(010) orthorhombic MgRb2Te2 surface (Ibam) by r2SCAN+rVV10 -> γ_surf 0.21 J m⁻²
B27 iron monoboride by r²SCAN -> Fermi velocity (RMS average) 2.72 10⁵ m/s, plasma energy along the a direction 2.26 eV, plasma frequency along the b axis 3.38 eV, ωp (E ∥ c) 3.69 eV
ilmenite NaBiO3 (R-3) by Boltzmann equation in r2SCAN -> fractional contribution of intermode tunnelling to κph at T = 300 K from the phonon Boltzmann equation in r2SCAN 3.95 %, ratio of κL in the most conductive direction to that in the least conductive at 300 K (Boltzmann transport, r²SCAN) 2.70, 300 K lattice thermal conductivity (LTC) in the lowest-κ direction from r2SCAN Boltzmann transport calculations 2.41 W m⁻¹ K⁻¹, mean relative phonon linewidth at 300 K (BTE, r2SCAN) 2.13 %, orientation-averaged phonon thermal conductivity at 300 K from r²SCAN Boltzmann transport calculations 5.13 W m⁻¹ K⁻¹
hexagonal OsMn (P-6m2), double counting: fixed, bands: r2scan, kelvin: 600, wavelength: 5000 by r2SCAN+DMFT at 600 K with a fixed double counting -> paramagnetic gap from the DMFT optics calculation 0.0 eV, R(5000 nm) from DMFT 93 %, DMFT-calculated linear absorption coefficient for 5000 nm light 49.2 per μm, DMFT optical conductivity integrated up to 0.5 eV, normalized to the band-structure value 84 %, flat-surface solar absorptivity calculated by DMFT 29.7 %, visible light transmittance of a 10 nm metal film (DMFT) 9 %
In2Ga4O9 (P-3c1) by Slack's formula on r2SCAN+rVV10's elastic constants -> κL (Slack, 300 K) 4.1 W m⁻¹ K⁻¹
cubic NbLuBa2O6 (Fm-3m) by MPB, on r2SCAN with the gap of HSE06 -> minimum wavelength for anomalous GVD in a waveguide 622 nm
tetragonal Mn7GeN2 (P4/mmm) by r²SCAN -> total magnetic moment per atom 0.26 μB/atom
orthorhombic Cu2Y (Imma) by isotropic Eliashberg theory in r2SCAN -> r2SCAN superconducting transition temperature from isotropic Eliashberg theory including any spin-orbit correction 0.7 K
tetragonal SnAlAgS4 (I-4) by r2SCANh -> theoretical smallest direct band-gap energy Eg,dir 2.90 eV, density 3.75 g/cm³, energy relative to competing phases 25 meV/atom
orthorhombic copper antimony disulfide (Pnma) by r2SCAN+rVV10 -> lattice thermal conductivity along the a axis at 300 K from the Boltzmann transport equation with r2SCAN 3.61 W m⁻¹ K⁻¹, component of the lattice thermal conductivity tensor along b at 300 K (DFT-r2SCAN, BTE) 4.81 W m⁻¹ K⁻¹, lattice thermal conductivity along [001] at 300 K obtained by solving the BTE with r2SCAN force constants 2.03 W m⁻¹ K⁻¹, thermal-conductivity-weighted median phonon mean free path at 300 K from r2SCAN BTE calculations 68.1 nm, isotope-pure κph at T = 300 K, averaged over directions (BTE, r2SCAN) 3.50 W m⁻¹ K⁻¹, four-phonon scattering rate of heat-carrying phonons normalized to their total rate at 300 K (Boltzmann equation, r2SCAN functional) 15.0 % [lab value: thermal conductivity = 1.5 W/(m K) (300 K)]
triclinic Mo2RuSe4 (P-1) by r2SCAN+rVV10 -> compression modulus 53 GPa
Ag3SbSe2S2 (C2) by HSE -> theoretical band gap Eg 1.07 eV
CsLaCdTe3 (Cmcm) by Boltzmann equation in r2SCAN+rVV10 -> fractional contribution of intermode tunnelling to κph at T = 300 K from the phonon Boltzmann equation in r2SCAN 8.70 %, lattice thermal conductivity anisotropy κ_max/κ_min at 300 K (dispersion-corrected r2SCAN) 3.55, lattice thermal conductivity along the least conductive direction at 300 K (dispersion-corrected r2SCAN) 0.38 W m⁻¹ K⁻¹, average frequency-normalised phonon broadening at 300 K from r2SCAN including dispersion interactions 2.5 %, orientation-averaged phonon thermal conductivity at 300 K from r²SCAN Boltzmann transport calculations 0.86 W m⁻¹ K⁻¹
Mn4Fe2Ga3 (P-3m1) by r2SCAN+DMFT at 600 K with a fixed double counting, paramagnetic, with an assumed rate for phonons -> DMFT resistivity in the paramagnetic state at 600 K 191 μΩ-cm, Seebeck coefficient S of the paramagnetic phase at T = 600 K from DMFT -3 uV/K
(100) monoclinic NbBa2Li3N4 surface (C2/c) by r²SCAN -> γ_surf 0.85 J m⁻²
B2 nickel monosilicide (Pm-3m) by r²SCAN -> ΔEf -0.23 eV atom⁻¹ [lab value: NiSi (Pnma): formation enthalpy = -20.6 kcal/mol (298 K)]
PrMn2Ge2 (I4/mmm) by r²SCAN -> ΔEf -0.62 eV atom⁻¹
Cs3AlO3 (P21/c), (120) surface by r²SCAN -> γ_surf 0.26 J m⁻²
Ag4HfTe4 (I-42m) by r²SCAN -> compression modulus 38 GPa
rhombohedral Ga4CdSb4S (R3m) by r²SCAN -> ΔEf -0.34 eV atom⁻¹
(001) orthorhombic strontium digermanide surface by r²SCAN -> γ_surf 0.49 J m⁻²
cubic ZnMg3S4 (P-43m) by r²SCAN -> theoretical EP at the smallest direct gap 9.90 eV
ZnAlAsS (R3m), temperature: 300 by Boltzmann equation in the hybrid HSE06 -> average lattice thermal conductivity at 300 K from the Boltzmann transport equation (HSE06) 17.88 W m⁻¹ K⁻¹, smallest principal value of the HSE06 BTE lattice thermal conductivity tensor at 300 K 17.82 W m⁻¹ K⁻¹, HSE06 Boltzmann-transport lattice thermal conductivity anisotropy (highest/lowest direction) at 300 K 1.01, avg. phonon linewidth/frequency (300 K, BTE, HSE06) 1.00 %, ratio of coherences' conductivity κC to total lattice thermal conductivity at 300 K (Boltzmann equation, HSE06) 1.00 %
orthorhombic aluminum molybdate by r²SCAN -> theoretical EP at the smallest direct gap 0.04 eV